First-principles data

Formula  Space group  System  Method  Remark  Result  expt.
MgV2Ru3  P4/mmm  metal: Mg  r²SCAN  -  reductive stability limit versus magnesium metal 0.00 V; specific capacity for the first step of reduction by magnesium 0 mAh/g; oxidation potential vs. Mg metal 0.34 V; gravimetric capacity from magnesium released in the initial oxidation step 125 mAh/g  -
Bi₃InSe₆(101̄7) surface  R3m, no. 160  -  r²SCAN+rVV10  -  surface energy σ 0.48 J m⁻²  -
Cr₂Ir(3 3 1) surface  Fd3̄m, no. 227  NM calculation  r²SCAN  -  electron work function 4.62 eV  -
Nb₄CoGe  P4/mcc, no. 124  -  r²SCAN  -  average volume per atom 16.3 Å³ per atom  -
Be2PbSiP4  I-4  (110) surface  r²SCAN+rVV10  from the mean of two faces 0.4 eV apart  ionization potential (semilocal DFT) 5.40 eV; semi-local DFT electron affinity (EA) 5.21 eV  -
FeNi₄  I4/m, no. 87  -  r²SCAN  -  magnetic moment per atom 1.17 μB/atom  Fe0.2Ni0.8 (alloy, Fm-3m): saturation moment per atom 1.06 μB (magnetization below 5 K)
Y₁₂Co₅Ga  Immm, no. 71  -  r²SCAN  -  shear modulus 31 GPa; modulus of elasticity in tension 79 GPa  -
Ni₂SnTe₂  P6₃/mmc, no. 194  -  r²SCAN+rVV10  -  bulk modulus 58 GPa  -
MgIn₂N₂  P6₃/mmc, no. 194  -  r²SCAN  -  theoretical band gap 0.61 eV  -
Na₃W₂N₅  I4₁, no. 80  -  r²SCAN  -  average volume per atom 15.7 Å³ per atom  -
In₁₀Sn₂O₁₉  Cmc2₁, no. 36  -  HSE06  -  magnetic moment per atom 0.00 μB/atom  -
AcNi2  P6/mmm  -  r²SCAN  -  theoretical band gap 0.00 eV  -
Ag₃BiSe₄(1 1 0) surface  I4̄2m, no. 121  -  r²SCAN+rVV10  -  surface energy σ 0.36 J m⁻²  -
Nb3Mo3AlSn  R3  (3-1-21) surface  r²SCAN  -  surface energy σ 2.48 J m⁻²  -
BaCdSiSe₄  Ama2, no. 40  -  evGW0  -  theoretical band gap 3.89 eV  -
chalcopyrite CuGaSe2  I-42d  -  r²SCAN+rVV10  -  bulk modulus 73 GPa  bulk modulus 71 GPa (chalcopyrite)
ThMg₁₅  P6̄m2, no. 187  interstitial N atom  r²SCAN  -  Eb of one added N atom 1.99 eV; relaxation volume Ω_rel of an interstitial nitrogen atom 6.2 Å3; change in total cell magnetisation on addition of one nitrogen atom 0.00 Bohr magnetons  -
LuYO₃(011̄1) surface  P3m1, no. 156  -  r²SCAN  -  surface energy σ 1.10 J m⁻²  -
Nd₃SbO₇(1 0 1) surface  Cmcm, no. 63  -  r²SCAN  -  surface energy σ 1.15 J m⁻²  -
BaTi₂Ir₂  I4/mmm, no. 139  -  r²SCAN  -  heat of formation -0.62 eV/atom  -
YIrSn  Pnma  (210) surface  the study of adsorption in HSE06+D4 (starting from r²SCAN's structures)  -  HSE06+D4 adsorption energy of oxygen -1.14 eV; HSE06+D4 adsorption energy of carbon 3.06 eV; HSE06+D4 adsorption energy difference (C minus O) 4.20 eV  -
SrZrO₃  P6₃/mmc, no. 194  -  r²SCAN  -  crystal density 5.08 g/cm^3; energy relative to competing phases 123 meV/atom; E_coh 6.66 eV/atom  SrZrO3 (Pnma): density 5.52 g/cm³ (theoretical (X-ray) density, alternative report)
PrNi₅B₂(1 1 0) surface  P4/mmm, no. 123  -  r²SCAN  on the Ni side of (110), next to Ni  r²SCAN barrier height Eb for dissociative chemisorption of gaseous CH₄ 0.07 eV; dissociation barrier of adsorbed CH₄ (r2SCAN) 0.37 eV; transition-state energy ETS for dissociative adsorption of CH₄ (r²SCAN) 0.07 eV  -
Ga(IO₃)₃  P6₃, no. 173  -  QSGW  -  minimum direct band gap (QSGW) 7.03 eV  band gap 3.94 eV (powder, optical measurement)